{"compound": "Bi2Sb4Se6Te3", "system": "sheet", "method": "GGA-PBE", "electron affinity χ [eV]": 4.8}
{"compound": "rhombohedral Sb2Se2Te", "space_group": "No. 160", "system": "two-dimensional (2D) nanosheet, 2-layer-thick film", "method": "HSE06@PBE", "remark": "doubtful", "electron affinity χ [eV]": 4.1}
{"compound": "zinc-blende gallium monophosphide(110) slab", "system": "5.8 Å thick", "method": "PBEsol+D3(BJ)", "electron affinity χ [eV]": 5.1, "experimental value": "electron affinity 3.45 eV (single crystal, (110) face, cleaved surface, approximate preliminary value, photoemission)"}
{"compound": "Li3Al2GaO6", "space_group": "C2/m", "system": "(010) surface, 4.3 Å film", "method": "r²SCAN+D4", "electron affinity χ [eV]": 2.6}
{"compound": "As4I3P3", "system": "two-dimensional (2D) nanosheet", "method": "GGA-PBEsol", "remark": "doubtful", "electron affinity χ [eV]": 4.8}
{"compound": "MgCdTe2", "space_group": "P3m1", "system": "(11-20) surface, 7.0 Å film", "method": "GGA-PBE", "electron affinity χ [eV]": 3.5}
{"compound": "Sb2SeTe2", "system": "neutral tellurium monovacancy in a sheet, 35-atom simulation cell", "method": "GGA-PBEsol", "remark": "doubtful", "electron affinity χ [eV]": 4.2}
{"compound": "SSeSn", "system": "neutral antisite selenium on the sulfur sublattice (site 2 of 3) in a sheet, 27-atom simulation cell", "method": "RPBE", "remark": "doubtful", "electron affinity χ [eV]": 5.1}
{"compound": "ZrNBr", "system": "P substituting for N in a sheet, 1 in 8", "method": "DFT-LDA", "remark": "doubtful", "electron affinity χ [eV]": 5.0}
{"compound": "wurtzite gallium monoarsenide(11-20) slab", "system": "4.1 Å thick", "method": "HSE06@PBE", "electron affinity χ [eV]": 3.4, "experimental value": "GaAs (F-43m): electron affinity 4.07 eV (300 K)"}
{"compound": "MgZnO2", "space_group": "P3m1", "system": "(11-20) surface, 9.8 Å film", "method": "GGA-PBE", "electron affinity χ [eV]": 3.2}
{"compound": "monoclinic Al2As3GaIn3P3(010) slab", "space_group": "No. 8", "system": "18.4 Å thick", "method": "PBE0@PBE", "electron affinity χ [eV]": 3.6}
{"compound": "WMoTe4", "space_group": "Cm", "system": "sheet, 1 layer", "method": "vdW-DF2", "electron affinity χ [eV]": 4.0}
{"compound": "rhombohedral ordered PbS0.5Se0.5(11-20) slab", "space_group": "No. 166", "system": "4.3 Å thick", "method": "GGA-PBEsol", "electron affinity χ [eV]": 3.1}
{"compound": "monoclinic ordered Ga0.75Al0.25As0.5P0.5(010) slab", "space_group": "No. 8", "system": "3.9 Å thick", "method": "r²SCAN+D3(BJ)-ATM", "electron affinity χ [eV]": 3.6}
{"compound": "zinc-blende aluminum monophosphide(110) slab", "space_group": "No. 216", "system": "17.5 Å thick", "method": "HSE06@PBE", "electron affinity χ [eV]": 4.3}
{"compound": "monoclinic ordered W0.5Mo0.5SSe", "space_group": "No. 6", "system": "two-dimensional (2D) nanosheet, thickness 1 layer", "method": "vdW-DF", "remark": "doubtful", "electron affinity χ [eV]": 4.3}
{"compound": "tetragonal Cl3K2Na(110) slab", "space_group": "No. 139", "system": "12.4 Å thick", "method": "HSE06@PBE", "electron affinity χ [eV]": 1.2}
{"compound": "GeSi7", "space_group": "Cmm2", "system": "(010) surface, 9.5 Å film, hydrogen-capped", "method": "DFT-LDA", "electron affinity χ [eV]": 4.0}
{"compound": "beta-Si3N4", "space_group": "P63/m", "system": "(0001) surface, 7.3 Å film", "method": "HSE06@PBE", "electron affinity χ [eV]": 3.5, "experimental value": "Si3N4 (amorphous): electron affinity 2 eV"}
{"compound": "α-quartz silicon(IV) oxide(0001) slab", "space_group": "No. 154", "system": "7.4 Å thick", "method": "HSEsol", "electron affinity χ [eV]": 4.6, "experimental value": "SiO2 (amorphous): electron affinity 0.9 eV (300 K, approximate)"}
{"compound": "monoclinic ordered SnS1.5Se0.5", "space_group": "No. 12", "system": "two-dimensional (2D) nanosheet, thickness 1 layer", "method": "PBE0", "electron affinity χ [eV]": 4.7}
{"compound": "rhombohedral CSi6Sn(11-20) slab", "space_group": "No. 160", "system": "3.7 Å thick", "method": "GGA-PBEsol", "electron affinity χ [eV]": 4.6}
{"compound": "rhombohedral GaMgO4Sc(11-20) slab", "space_group": "No. 160", "system": "8.3 Å thick", "method": "GGA-PBEsol", "electron affinity χ [eV]": 2.6}
{"compound": "TiWO5", "space_group": "Pmn21", "system": "(100) surface, 7.6 Å film", "method": "GGA-PBEsol", "electron affinity χ [eV]": 5.0}
{"compound": "monoclinic gallium sesquioxide(100) slab", "system": "17.9 Å thick", "method": "DFT-LDA", "electron affinity χ [eV]": 5.1, "experimental value": "electron affinity 4 eV (single crystal, (100) face, photoemission spectroscopy)"}
{"compound": "Nb2AsP", "space_group": "Imm2", "system": "(010) surface, 3.4 Å film", "method": "GGA-PBEsol", "electron affinity χ [eV]": 4.9}
{"compound": "orthorhombic CdCsLaN2(100) slab", "space_group": "No. 36", "system": "3.7 Å thick", "method": "GGA-PBEsol", "electron affinity χ [eV]": 1.4}
{"compound": "trigonal ordered InP0.5Sb0.5(11-20) slab", "space_group": "No. 156", "system": "8.9 Å thick", "method": "GGA-PBE", "electron affinity χ [eV]": 4.0}
{"compound": "hexagonal boron nitride (BN)", "space_group": "No. 187", "system": "two-dimensional (2D) nanosheet, 4-layer-thick film", "method": "DFT-LDA", "remark": "doubtful", "electron affinity χ [eV]": 1.9, "experimental value": "BN (cubic, F-43m): electron affinity -0.3 eV"}
{"compound": "HfSe2", "system": "sheet", "method": "HSE06 hybrid DFT", "electron affinity χ [eV]": 4.8}
{"compound": "antifluorite dimagnesium stannide(110) slab", "space_group": "No. 225", "system": "4.8 Å thick", "method": "PBE+D3(BJ)", "electron affinity χ [eV]": 3.2}